{"formula": "Ag3Au", "sg": "I4/mmm", "xc": "EAM (force field)", "lowest Γ-point phonon frequency excluding acoustic modes (imaginary reported as negative) [cm^-1]": 101.1}
{"formula": "cadmium monoxide", "sg": "I4/m", "xc": "PET-OMat-S (machine-learned potential)", "remark": "without LO-TO splitting", "highest optical phonon frequency at Γ [cm^-1]": 511, "measured": "CdO (rocksalt, Fm-3m): highest zone-centre phonon 262 cm⁻¹ (infrared measurements)"}
{"formula": "FeLa2KO6", "sg": "R-3", "xc": "MACE-MPA-0 (machine-learned potential)", "remark": "without LO-TO splitting", "highest optical phonon frequency at Γ [cm^-1]": 431}
{"formula": "In2AlGaSe6", "sg": "P1", "xc": "HSE06", "calculated band gap [eV]": 1.95}
{"formula": "Pb4SSe2Te", "sg": "Cmmm", "xc": "MS1", "remark": "doubtful", "directionally averaged hole effective mass (harmonic mean) [m0]": 0.119}
{"formula": "MgV2S4", "sg": "C2/m", "case": "on the lattice of MgV2Se4", "xc": "PBEsol+DMFT", "maximum long-time d-shell magnetic moment in the paramagnetic phase [μ_B]": 1.674, "max. instantaneous d moment [μ_B]": 2.286, "quasiparticle mass renormalisation": 3.516}
{"formula": "Pd3Rh", "sg": "Pm-3m", "xc": "HSE06", "remark": "without LO-TO splitting", "highest optical phonon frequency at Γ [cm^-1]": 231}
{"formula": "In5AgLa", "sg": "P4/mmm", "xc": "HSE06", "bulk modulus B [GPa]": 53}